Calculated properties

MACE-MPA-0 (machine-learned potential) predicts that Ca1 O7 Sn2 Zr1 [#5] has a G_VRH of 32.01 GPa, a polycrystalline Young's modulus (Hill) of 86.27 GPa, a Poisson's ratio νH in the Hill approximation of 0.348, a longitudinal acoustic velocity (polycrystalline average) of 5.460 km s⁻¹, a speed of sound (shear waves, polycrystal) of 2.639 km s⁻¹ and a Debye temperature ΘD from the average sound velocity of 352.0 K.
LC-ωPBE predicts that F4 Rb2 V1 [#139] has a G_VRH of 21.68 GPa, a polycrystalline Young's modulus (Hill) of 55.58 GPa, a maximum local spin moment of 2.446 Bohr magnetons, a Poisson's ratio νH in the Hill approximation of 0.282, a longitudinal acoustic velocity (polycrystalline average) of 4.211 km s⁻¹ and a speed of sound (shear waves, polycrystal) of 2.321 km s⁻¹.
PET-MAD-S 1.6 (machine-learned potential) predicts that ScLiGa2 [R-3m] has a G_VRH of 47.69 GPa, a polycrystalline Young's modulus (Hill) of 114.4 GPa, a C11 of 128.7 GPa, a C12 of 15.78 GPa, a C13 of 43.80 GPa and a C33 of 106.8 GPa.
MACE-MPA-0 (machine-learned potential) gives NbNiB [P-62m] a G_VRH of 106.2 GPa, a polycrystalline Young's modulus (Hill) of 274.7 GPa, a C11 of 351.2 GPa, a C12 of 148.1 GPa, a C13 of 176.1 GPa and a C33 of 295.2 GPa.
PET-MAD-S 1.6 (machine-learned potential) gives ordered Hf1.5Zr0.25Ti0.25Pd [#107] a G_VRH of 34.44 GPa, a polycrystalline Young's modulus (Hill) of 94.13 GPa, a maximum zone-centre vibrational frequency of the computational cell of 213.1 cm⁻¹, a formation energy referenced to the P4mm phases of Hf3TiPd2 and Hf3ZrPd2 of 8.126 meV per atom, a Poisson's ratio νH in the Hill approximation of 0.367 and a longitudinal acoustic velocity (polycrystalline average) of 3.704 km s⁻¹.
vdW-DF-cx predicts that Cl4 Cu1 Sc1 [#82] has a G_VRH of 6.25 GPa, a polycrystalline Young's modulus (Hill) of 16.17 GPa, a C11 of 17.25 GPa, a C12 of 9.29 GPa and a C13 of 11.42 GPa.
PET-MAD-S 1.6 (machine-learned potential) gives Hg3 S1 Se2 [#157] a G_VRH of 13.05 GPa, a polycrystalline Young's modulus (Hill) of 35.95 GPa, a C11 of 66.73 GPa, a C12 of 42.55 GPa, a C13 of 34.93 GPa and a C33 of 81.71 GPa.
MACE-MPA-0 (machine-learned potential) gives S2 Sc3 Se2 [#12] a G_VRH of 42.27 GPa, a polycrystalline Young's modulus (Hill) of 101.6 GPa, a Poisson's ratio νH in the Hill approximation of 0.201, a longitudinal acoustic velocity (polycrystalline average) of 5.336 km s⁻¹, a speed of sound (shear waves, polycrystal) of 3.264 km s⁻¹ and a Debye temperature ΘD from the average sound velocity of 386.8 K.
LDA gives CuAgCdGeTe4 [I-4] a G_VRH of 16.84 GPa, a polycrystalline Young's modulus (Hill) of 45.82 GPa, a maximum zone-centre vibrational frequency of the computational cell of 223.5 cm⁻¹, a formation energy referenced to the I-42m phases of Cu2CdGeTe4 and Ag2CdGeTe4 of -1.728 meV per atom, a Poisson's ratio νH in the Hill approximation of 0.361 and a longitudinal acoustic velocity (polycrystalline average) of 3.545 km s⁻¹.
SevenNet-0 (machine-learned potential) gives BaN6 [Fddd] a G_VRH of 12.51 GPa, a polycrystalline Young's modulus (Hill) of 32.71 GPa, a Poisson's ratio νH in the Hill approximation of 0.307, a longitudinal acoustic velocity (polycrystalline average) of 3.957 km s⁻¹, a speed of sound (shear waves, polycrystal) of 2.087 km s⁻¹ and a Debye temperature ΘD from the average sound velocity of 263.7 K.
Hartree-Fock gives Hg1 Mg1 Se3 Zn1 [#156] a G_VRH of 22.50 GPa, a polycrystalline Young's modulus (Hill) of 58.88 GPa, a C11 of 85.90 GPa, a C12 of 36.06 GPa and a C13 of 30.47 GPa.
PET-MAD-S 1.6+D3(BJ) (machine-learned potential) predicts that Ag1 Bi1 Cl6 Li2 [#146] has a G_VRH of 11.19 GPa, a polycrystalline Young's modulus (Hill) of 29.65 GPa, a C11 of 47.76 GPa, a C12 of 25.10 GPa, a C13 of 18.76 GPa and a C33 of 37.48 GPa.
PET-MAD-S 1.6 (machine-learned potential) gives S4 W2 Zn1 [#227] a G_VRH of 30.34 GPa, a polycrystalline Young's modulus (Hill) of 84.45 GPa, a C11 of 175.7 GPa, a C12 of 106.7 GPa, a C44 of 27.85 GPa and a Poisson's ratio νH in the Hill approximation of 0.392.
PET-OMAD-S (machine-learned potential) predicts that Ba5 S2 Se4 Sr1 [#12] has a G_VRH of 22.55 GPa, a polycrystalline Young's modulus (Hill) of 57.16 GPa, a maximum zone-centre vibrational frequency of the computational cell of 191.8 cm⁻¹, a formation energy referenced to the Immm phases of Ba3SSe2 and Sr3SSe2 of 8.828 meV per atom, a Poisson's ratio νH in the Hill approximation of 0.267 and a longitudinal acoustic velocity (polycrystalline average) of 3.847 km s⁻¹.
PET-OMAD-S+D3(BJ) (machine-learned potential) predicts that O6 Pb1 Sn1 Ti2 [#107] (remark: doubtful: it relaxed to a cell whose proportions differ from the given one's by over 8%) has a G_VRH of 56.68 GPa, a polycrystalline Young's modulus (Hill) of 144.7 GPa, a maximum zone-centre vibrational frequency of the computational cell of 819.8 cm⁻¹, a formation energy referenced to the P4mm phases of PbTiO3 and SnTiO3 of -0.511 meV per atom, a Poisson's ratio νH in the Hill approximation of 0.276 and a longitudinal acoustic velocity (polycrystalline average) of 5.095 km s⁻¹.
MACE-MPA-0 (machine-learned potential) predicts that Co1 Cu2 Ni1 [#123] has a G_VRH of 69.07 GPa, a polycrystalline Young's modulus (Hill) of 180.8 GPa, a C11 of 209.1 GPa, a C12 of 143.8 GPa, a C13 of 129.2 GPa and a C33 of 198.1 GPa.
PET-OMAD-S (machine-learned potential) gives Ge3 Hf1 O8 [#12] a G_VRH of 117.5 GPa, a polycrystalline Young's modulus (Hill) of 299.7 GPa, a Poisson's ratio νH in the Hill approximation of 0.275, a longitudinal acoustic velocity (polycrystalline average) of 7.275 km s⁻¹, a speed of sound (shear waves, polycrystal) of 4.052 km s⁻¹ and a Debye temperature ΘD from the average sound velocity of 620.7 K.
PET-OMat-S+D3(BJ) (machine-learned potential) predicts that Ba1 Cs1 H6 Ir1 [#216] has a G_VRH of 10.45 GPa, a polycrystalline Young's modulus (Hill) of 28.04 GPa, a C11 of 47.66 GPa, a C12 of 20.40 GPa, a C44 of 8.74 GPa and a Poisson's ratio νH in the Hill approximation of 0.342.
PET-MAD-S 1.6 (machine-learned potential) gives ZnHfF6 [Fm-3m] a G_VRH of 32.23 GPa, a polycrystalline Young's modulus (Hill) of 86.02 GPa, a C11 of 187.3 GPa, a C12 of 36.39 GPa, a C44 of 16.70 GPa and a Poisson's ratio νH in the Hill approximation of 0.335.
PET-OMat-S (machine-learned potential) predicts that Cu2TiSe3 [C2/m] has a G_VRH of 25.08 GPa, a polycrystalline Young's modulus (Hill) of 64.16 GPa, a Poisson's ratio νH in the Hill approximation of 0.279, a longitudinal acoustic velocity (polycrystalline average) of 3.772 km s⁻¹, a speed of sound (shear waves, polycrystal) of 2.088 km s⁻¹ and a Debye temperature ΘD from the average sound velocity of 255.9 K.
PET-OMat-S (machine-learned potential) gives AgCu2Sn [P4mm] a G_VRH of 16.47 GPa, a polycrystalline Young's modulus (Hill) of 46.32 GPa, a C11 of 106.5 GPa, a C12 of 78.40 GPa, a C13 of 71.02 GPa and a C33 of 94.35 GPa.
r2SCAN gives TiO2-B a G_VRH of 68.02 GPa, a polycrystalline Young's modulus (Hill) of 183.3 GPa, a Poisson's ratio νH in the Hill approximation of 0.347, a longitudinal acoustic velocity (polycrystalline average) of 8.865 km s⁻¹ and a speed of sound (shear waves, polycrystal) of 4.288 km s⁻¹. Experiment gives TiO2 (phase not stated) a Young's modulus of 280 GPa (typical, dense ceramic), a Poisson's ratio of 0.28 (polycrystal, 298 K) and a longitudinal speed of sound of 9.26 km/s (298 K). Experiment gives TiO2 (rutile, P42/mnm) a shear modulus of 115 GPa and a transverse speed of sound of 5.15 km/s (polycrystal).
PET-OMAD-S (machine-learned potential) gives Mg3 P2 [#164] a G_VRH of 27.83 GPa, a polycrystalline Young's modulus (Hill) of 72.60 GPa, a C11 of 113.1 GPa, a C12 of 52.64 GPa, a C13 of 33.70 GPa and a C33 of 95.97 GPa.
PET-MAD-S 1.6 (machine-learned potential) predicts that Al1 As1 Bi1 In1 [#25] has a G_VRH of 24.61 GPa, a polycrystalline Young's modulus (Hill) of 63.44 GPa, a Poisson's ratio νH in the Hill approximation of 0.289, a longitudinal acoustic velocity (polycrystalline average) of 3.752 km s⁻¹, a speed of sound (shear waves, polycrystal) of 2.044 km s⁻¹ and a Debye temperature ΘD from the average sound velocity of 218.4 K.
SevenNet-0 (machine-learned potential) predicts that Ni1 Sb2 Zn1 [#164] has a G_VRH of 9.31 GPa, a polycrystalline Young's modulus (Hill) of 26.61 GPa, a C11 of 85.24 GPa, a C12 of 53.90 GPa, a C13 of 46.59 GPa and a C33 of 98.22 GPa.
PET-OMat-S (machine-learned potential) predicts that LiNbO3-type MgTiO3 [#161] has a G_VRH of 74.30 GPa, a polycrystalline Young's modulus (Hill) of 191.6 GPa, a C11 of 292.1 GPa, a C12 of 112.3 GPa, a C13 of 83.46 GPa and a C33 of 236.6 GPa.
MACE-MPA-0 (machine-learned potential) gives ordered Cd0.75Hg0.25SbAs0.75P0.25 [#160] a G_VRH of 4.61 GPa, a polycrystalline Young's modulus (Hill) of 12.85 GPa, a C11 of 43.95 GPa, a C12 of 22.10 GPa, a C13 of 11.78 GPa and a C33 of 21.29 GPa.
PET-OMAD-S (machine-learned potential) gives Nb2 O5 [#12] (remark: doubtful: a label or description may not fit the structure that was computed) a G_VRH of 21.56 GPa and a polycrystalline Young's modulus (Hill) of 57.63 GPa. Experiment gives Nb2 O5 (P2/m) a shear modulus of 58.5 GPa (polycrystal, 295 K, sonic resonance) and a Young's modulus of 154.5 GPa (polycrystal, 295 K, sonic resonance).
PET-OMAD-S (machine-learned potential) gives Be1 Mg3 N2 O1 [#123] a G_VRH of 52.73 GPa, a polycrystalline Young's modulus (Hill) of 139.5 GPa, a C11 of 264.1 GPa, a C12 of 45.93 GPa, a C13 of 63.93 GPa and a C33 of 309.4 GPa.
PET-OMat-S (machine-learned potential) gives ordered Ta0.25Nb0.75As0.25P0.75 [#8] a G_VRH of 102.0 GPa, a polycrystalline Young's modulus (Hill) of 257.9 GPa, a maximum zone-centre vibrational frequency of the computational cell of 387.4 cm⁻¹, a formation energy referenced to the Cm phases of Nb4AsP3 and Ta4AsP3 of 1.221 meV per atom, a Poisson's ratio νH in the Hill approximation of 0.265 and a longitudinal acoustic velocity (polycrystalline average) of 6.358 km s⁻¹.
r2SCAN predicts that Ge4TeSeS4 [P1] has a G_VRH of 5.10 GPa, a polycrystalline Young's modulus (Hill) of 12.80 GPa, a maximum zone-centre vibrational frequency of the computational cell of 418.5 cm⁻¹, a Poisson's ratio νH in the Hill approximation of 0.256, a longitudinal acoustic velocity (polycrystalline average) of 2.268 km s⁻¹ and a speed of sound (shear waves, polycrystal) of 1.299 km s⁻¹.
PET-OMat-S (machine-learned potential) predicts that Au1 Ni5 [#123] has a G_VRH of 63.05 GPa, a polycrystalline Young's modulus (Hill) of 170.0 GPa, a C11 of 279.5 GPa, a C12 of 131.8 GPa, a C13 of 167.1 GPa and a C33 of 201.4 GPa.